## La6Ga2Ge (P-62m, #189), (30-32) face
r2SCAN results
surface energy: 0.86 J/m2

## CaMgMnO4 (Pmc21)
r2SCAN+U results
theoretical least direct gap: 2.02 eV

## monoclinic Ga2S3 (Cc, #9)
r2SCAN+rVV10 results
hole mass in the lightest direction: 0.55 mₑ
hole mass in the heaviest direction: 8.13 mₑ
distance from the holes' edge to the other spin's: 0.00 eV
holes' distance to the next band at their edge: 0.55 eV

## ordered Ba2Zr0.75Ti0.25Se0.5S3.5 (Cmmm, #65), light: sun, lifetime: 1, gap: HSE06, bands: semilocal
a photovoltaic cell's simulation (drift-diffusion, with HSE06's gap and AMSET on r2SCAN's bands) results
cell efficiency in sunlight: 5.3 %
open-circuit voltage in sunlight: 0.30 V
short-circuit current per watt in sunlight: 300 mA/W
fill factor in sunlight: 60 %

## LiMgB3C3 (R-3c), (0001) surface
r2SCAN results
work function: 3.24 eV

## Hf2Nb3Be2Al2 (Pnma, #62)
a learned potential, on a structure that the potential relaxed and DFT didn't results
volume by a learned potential, on a structure that it relaxed and DFT didn't: 16.44 Å³ per atom
formation energy by a learned potential, on a structure that it relaxed and DFT didn't: -0.178 eV per atom
energy above rivals by a learned potential, on a structure that it relaxed and DFT didn't: 126 meV per atom

## Tm2YSiO5N (Cc, #9)
r2SCAN results
remark: 4f moments left out
magnetic moment: 0.00 μB/atom

## Mo3Sb (Pm-3n, #223), (100) face
r2SCAN results
surface energy: 1.72 J/m2

## Si11C13 (P6_3cm, #185)
HSE06 results
formation energy: -0.12 eV/atom

## Hf5C4N (Immm)
r2SCAN results
magnetic moment: 0.00 μB/atom

## Ag3InF6 (R-3)
DD-RSH-CAM with spin-orbit coupling results
theoretical band gap: 5.19 eV

## Sr2PaN3 (C2/m, #12), neutral vacant N site, N-rich
r2SCAN+rVV10 results
formation energy: 3.75 eV

## FePd (P4/mmm, #123)
r2SCAN results
magnetic moment: 1.59 μB/atom
experiment: Fe0.5Pd0.5 (alloy, Fm-3m): saturation moment per atom 1.586 μB

## TlGa2AlAs4 (I-4, #82), (001) face
r2SCAN results
surface energy: 0.70 J/m2

## Zr2IrAu3 (Amm2, #38)
r2SCAN results
formation energy: -0.71 eV/atom

## Gd2RuO6 (P2_12_12_1, #19)
HSE06 results
theoretical least direct gap: 1.46 eV

## Ag2VO4 (R-3m)
r2SCAN results
formation energy: -1.32 eV/atom

## KBa2AlO4 (Pnma, #62)
r2SCAN results
mean surface energy of the equilibrium shape: 0.57 J/m²
share of the equilibrium shape on its main form of face: 77 %
flatness of the equilibrium shape: 1.1
elongation of the equilibrium shape: 1.01
sphericity of the equilibrium shape: 0.88
formation energy of a 5 nm particle: -2.709 eV per atom

## Pd5AlTe (P4/mmm, #123), (001) face
r2SCAN results
surface energy: 0.76 J/m2

## CaNbO3 (Pnma, #62)
r2SCAN results
elongation of the equilibrium shape: 1.03
flatness of the equilibrium shape: 1.08
share of the equilibrium shape on its main form of face: 19 %
mean surface energy of the equilibrium shape: 1.37 J/m²
formation energy of a 5 nm particle: -2.929 eV per atom
sphericity of the equilibrium shape: 0.96

## CrMnB8 (P2/m, #10)
r2SCAN results
density: 4.42 g/cm³
energy above competing phases: 0 meV/atom
cohesive energy: 5.85 eV/atom
states at Fermi level: 0.09 per eV per atom

## SrAl2O4 (Pnma, #62)
r2SCAN results
density: 4.81 g/cm³
energy above competing phases: 163 meV/atom
cohesive energy: 6.06 eV/atom

## Pt27Cu5 (P4/mmm)
r2SCAN results
formation energy: -0.10 eV/atom

## Ba3PtZrS6 (C2/c, #15)
r2SCAN results
formation energy: -1.92 eV/atom